Computed values

1. monoclinic ordered MoS0.25Se0.25Te1.5 (#6): rev-vdW-DF2 compression modulus 41 GPa
2. NiTi2, film with its surfaces parallel to the (111) planes, about 10 Å thick, with Mo for the outermost Ti: PBE D(E) averaged from about 0.2 eV below to about 0.2 eV above E_F 1.480 states/eV per atom
3. MnSe (P63/mmc), (10-10) surface, 9.8 Å film: LDA (remark: not the ground state) D(E) averaged from about 0.2 eV below to about 0.2 eV above E_F 0.872 states/eV per atom, degree of spin polarisation around E_F -6.95 %, max. atomic spin moment m_s 3.611 Bohr magnetons
4. rock-salt ScS (Fm-3m), (110) surface, 7.3 Å film: PBE D(E) averaged from about 0.2 eV below to about 0.2 eV above E_F 0.556 states/eV per atom
5. O3-type CrNaS2, P dopant on a S site (PS), 7.14% P: PBEsol theoretical maximum gap around the Fermi energy 0.552 eV, theoretical ε(lowest unoccupied) − ε(highest occupied) 0.091 eV
6. monoclinic ordered Ga0.75Al0.25P0.25As0.75 (#8), Ge dopant on a Ga site (GeGa) (next to 4 As), 8.33% Ge: PBE cell parameter a 13.39 Å, length of lattice vector b 4.037 Å, c-axis length 6.982 Å, average nearest-neighbor distance at the 4-coordinate dopant site 2.515 Å, volume change per atom 1.126 %
7. wurtzite BeO (#186), (10-10) surface plane, 11.7 Å film: HSE06@PBE E_vac − E_VBM 8.40 eV
8. NiFe (P4/nmm), (110) surface, 7.0 Å film: PBE D(E) averaged from about 0.2 eV below to about 0.2 eV above E_F 1.093 states/eV per atom, degree of spin polarisation around E_F -62.40 %, max. atomic spin moment m_s 2.889 Bohr magnetons
9. ILi, film with its surfaces parallel to the (110) planes, about 11 Å thick, with Cl for the outermost I: PBEsol CBM depth below vacuum 1.81 eV
10. tetragonal ordered RbCl0.5I0.5 (#123): PET-OMat-S+D3(BJ) (machine-learned potential) lowest ω_opt(Γ) (< 0 if imaginary) 44.34 cm^-1
11. monoclinic Ga2In4SSe5 (#8), two-dimensional crystal, 2 layers: r2SCAN+D4 m_e* 0.18 mₑ
12. tetragonal GeSiW (#107), Al dopant on a Ge site (AlGe), 11.1% Al: rev-vdW-DF2 (remark: doubtful: the average over energy may be far from the value at the Fermi level itself, and can even change the other way) D(E) averaged from about 0.4 eV below to about 0.4 eV above E_F 0.209 states/eV per atom
13. tetragonal NiS (#131), neutral H at an interstitial site (H_{i}), 32-atom cell, S-rich: PBE E_form -0.03 eV
14. BAlAsSb (R3m), (11-20) surface, 5.8 Å film: RPBE (remark: doubtful: it includes the strain energy of another functional's geometry) surface energy per unit area 0.60 J/m^2
15. hexagonal MnSb (#194), (11-20) surface plane, 8.0 Å film: r2SCAN work function Φ 4.39 eV
16. As2CdSi, film with its surfaces parallel to the (11-20) planes, about 8 Å thick (on the ordered crystal's own axes): PW91 CBM depth below vacuum 4.47 eV
17. ordered W0.5Mo0.5Te0.25Se1.75, two-dimensional crystal: PBEsol E_mix (reference: WMoTe4 and WMoSe4 sheets of the same type) -6.845 meV/atom
18. LiNbO3-type LiO3Ta, Hg dopant on a Li site (HgLi), 1 in 14: HSE06@PBE theoretical maximum gap around the Fermi energy 3.874 eV, theoretical ε(lowest unoccupied) − ε(highest occupied) 1.231 eV, net μ_spin per cell 1 Bohr magnetons, max. atomic spin moment m_s 0.359 Bohr magnetons [measured: undoped LiO3Ta (R3c): band gap = 4.8 eV (powder, UV-vis diffuse reflectance)]
19. rhombohedral ordered Al0.25In0.75Sb0.75As0.25 (#160): PBEsol compression modulus 47 GPa
20. orthorhombic MgO5Se2 (#60), S dopant on a Se site (SSe), 1 in 8: PBEsol cell parameter a 6.792 Å, length of lattice vector b 10.36 Å, c-axis length 6.007 Å, average nearest-neighbor distance at the 3-coordinate dopant site 1.566 Å, volume change per atom -0.913 %
21. tetragonal ClFeO3Sr2 (#129), (100) surface plane, 9.7 Å film: PBEsol (remark: not the ground state) work function Φ 3.30 eV
22. trigonal CaI8Pb3 (#164): r2SCAN+rVV10 c44 6.27 GPa, ω_max(Γ) of the simulation cell 176.8 cm^-1, formation energy referenced to the P-3m1 phases of PbI2 and CaI2 -0.008 meV/atom, ν (Hill average) 0.281
23. Ta2NbRu3 (P4/mmm): PBE D(E) averaged from about 0.2 eV below to about 0.2 eV above E_F 0.745 states/eV per atom
24. Al5P3As2 (I-4m2), Si substituting for Al (next to 4 As), 1 in 25: PET-MAD-S 1.6+D3(BJ) (machine-learned potential) substitution energy E_sub 0.93 eV
25. monoclinic CNNb2 (#12), (100) surface plane, 20.0 Å film: r2SCAN+rVV10 (remark: doubtful: it includes the strain energy of another functional's geometry) surface energy per unit area 1.69 J/m^2
26. Cd6S3Se2Te (P3m1), neutral Cd vacancy (site 1 of 6), 36-atom cell, from the pure elements: WC (remark: doubtful: it includes the strain energy of another functional's geometry) E_form 3.77 eV
27. zinc-blende Si0.5Ge0.5, (110) surface plane, 5.9 Å film, hydrogen-capped: PBEsol E_vac − E_VBM 4.67 eV
28. monoclinic ordered ZrGe0.5Si1.5N4 (#6): PBEsol ⟨ε_∞⟩ 5.863, n_avg (long-wavelength limit, mean over directions) 2.421
29. rhombohedral Li2Si (#166): PBEsol D(E) averaged from about 0.4 eV below to about 0.4 eV above E_F 0.194 states/eV per atom
30. orthorhombic Au3K2 (#71), (100) surface plane, 7.3 Å film: optB86b-vdW (remark: doubtful: it includes the strain energy of another functional's geometry) surface energy per unit area 0.55 J/m^2
31. tetragonal B2Ca3N6Zn3 (#107): PBE D(E) averaged from about 0.4 eV below to about 0.4 eV above E_F 0.100 states/eV per atom
32. zinc-blende GaP, (110) surface plane, 9.6 Å film: HSE06@PBE theoretical band-gap energy 1.58 eV [measured: bulk GaP (zinc blende, F-43m): band gap = 2.34 eV (10 K)]